Calculations on Mn5P4 (space group I4/m) with r2SCAN (remark: metallic, and in good metals electrons carry most of the heat) yield a K/G of 0.95, a longitudinal speed of sound of 4.66 km s⁻¹, a transverse sound velocity of 3.09 km s⁻¹, a vm of 3.38 km s⁻¹, a Debye temperature (ΘD) of 406 K and a minimal lattice thermal conductivity (k_min) of 0.98 W m⁻¹ K⁻¹.
With r2SCAN, we obtain for ZrTi2Se4 (space group C2/m) an absolute value of eQV_zz/h at the titanium nucleus of 15.6 MHz and a highest Ti NQR frequency of 3.32 MHz.
With r2SCAN+rVV10, we obtain for Cs2LiVS4 (space group Fddd) a volume per atom of 30.0 Å^3/atom. In the lab, it shows a volume of 29.98 Å³/atom (diffraction).
Calculations on hexagonal scandium bismuth arsenide Sc6Bi2As (space group P-62m) with r2SCAN (remark: metallic, and in good metals electrons carry most of the heat) yield a K/G of 1.56, a longitudinal speed of sound of 4.84 km s⁻¹, a transverse sound velocity of 2.85 km s⁻¹, a vm of 3.16 km s⁻¹, a Debye temperature (ΘD) of 331 K and a minimal lattice thermal conductivity (k_min) of 0.73 W m⁻¹ K⁻¹.